Calculated properties

Crystal	Space group	System	experiment	Functional	Remark	Result
orthorhombic V2B3	Cmcm, orthorhombic	-	volume 8.41 Å³/atom (diffraction)	r²SCAN	-	cell volume per atom 8.2 Å³ per atom
Ti5NbCo6	C2/m	Ir substituting for Co (next to 5 Co, 2 Nb and 6 Ti), 1 in 12	-	HSE	doubtful: the cell isn't fully relaxed	substitution energy E_sub -1.78 eV
monoclinic ScBr2I	C2/m, monoclinic	Zr(Sc) defect, 1 out of 8	-	r²SCAN+D3(BJ)	-	total magnetization of the cell 1 μB; max. atomic spin moment ms 0.526 μB
monoclinic Ba6Mn6Zn6Se17S	Cm, monoclinic	-	-	r²SCAN	not the ground state	max. atomic spin moment ms 4.599 μB